beta-TeO3, +1.6% [0001] uniaxial strain by DFT-PBEsol => cell volume per atom 11.8 Å3/atom [measured: unstrained TeO3 (R-3c): volume = 11.27 Å³/atom (diffraction)]
ordered In0.75Ga0.25As0.75Sb0.25 in R3m, No. 160 by B1WC => theoretical band gap E_g 0.27 eV